First-principles data

compound, symmetry, system, theory, remark, ω_max(Γ) [cm^-1], experiment
Cu2 Ga1 O4 Sc1, P-3m1, +1.6% uniaxial deformation along [0001], PBEsol, without LO-TO splitting, 717, -
ordered Ge0.875Si0.125, Pmm2, "(100) biaxial strain, ε = +3%", PBEsol, without LO-TO splitting, 365, -
S2 Ta1, P63/mmc, constrained to the TaSe2 lattice, vdW-DF-C09, without LO-TO splitting, 378, "unstrained S2 Ta1 (2H, P63/mmc): highest zone-centre phonon 404 cm⁻¹ (single crystal, 300 K, Raman spectroscopy)"
In1 P1, Pa-3, constrained to the InAs lattice, CHGNet 0.3.0 (machine-learned potential), without LO-TO splitting, 252, "unstrained In1 P1 (zinc blende (B3), F-43m): highest zone-centre phonon 306.9 cm⁻¹ (confocal micro-Raman)"
ordered NaMg0.5Cd0.5, P63/mmc, "uniaxial [1-100] strain of +4.5%, laterally clamped", PBE, without LO-TO splitting, 185, -
delta-AuSn, P63/mmc, -, PBEsol, without LO-TO splitting, 163, -
MoSi3C4, P3m1, -, GFN1-xTB (tight binding), without LO-TO splitting, 750, -
luzonite Al0.25Ga0.75As, P-43m, -, GFN1-xTB (tight binding), without LO-TO splitting, 314, -
Hf1 Se8 Sn2 Zr1, -, "2D form, uniaxial strain of -1.2% in the sheet plane, transverse to the shortest primitive vector", PBEsol, without LO-TO splitting, 242, -
Al3 O6 Y1, R3, -, MACE-MPA-0 (machine-learned potential), without LO-TO splitting, 735, -
wurtzite LiCl, -, -, PBEsol, without LO-TO splitting, 373, "LiCl (Fm-3m): highest zone-centre phonon 201 cm⁻¹ (film, far-infrared transmission)"
SiGe, R-3m, +1% biaxial strain in the (0001) plane, GFN1-xTB (tight binding), without LO-TO splitting, 388, "Si0.5Ge0.5 (diamond-type random alloy, Fd-3m): highest zone-centre phonon 490 cm⁻¹ (film, 300 K, Raman scattering)"
Hg6S5Se, P3m1, -, PET-MAD-S 1.6 (machine-learned potential), without LO-TO splitting, 275, -
N1 Ta1, P63mc, under 8 GPa pressure, CHGNet 0.3.0 (machine-learned potential), doubtful: it relaxed to a cell whose proportions differ from the given one's by over 8%; without LO-TO splitting, 386, -
Ga1 In1 P1 Sb1, Pmm2, "(001) biaxial strain, ε = -0.8%", PBE, without LO-TO splitting, 292, -
Ga1 P1, -, constrained to the AlP lattice, r2SCAN, without LO-TO splitting, 353, unstrained Ga1 P1 (F-43m): highest zone-centre phonon 364.2 cm⁻¹ (far-infrared ellipsometry)
Ba1 O6 Sr1 Ti1 Zr1, F-43m, -, PBEsol, without LO-TO splitting, 806, -
ordered Sn0.5Si0.5S2, P-4m2, -, SevenNet-l3i5+D3(BJ) (machine-learned potential), without LO-TO splitting, 538, -
MnP-type IrSi, -, sheared by +2.25% between the [100] and [010] axes, PBE, without LO-TO splitting, 419, -
Ag1 W6, Fmmm, -, GFN1-xTB (tight binding), without LO-TO splitting, 220, -
Ge3 Ni2 Pt2 Si1, Pm, -, MACE-MPA-0 (machine-learned potential), without LO-TO splitting, 310, -
rock-salt TaC, Fm-3m, -, PBE, without LO-TO splitting, 542, -
Mn1 Ru4, R-3m, -, MACE-MPA-0 (machine-learned potential), without LO-TO splitting, 183, -
Cd3ZnTe4, P-43m, -, Stillinger-Weber (force field), without LO-TO splitting, 249, -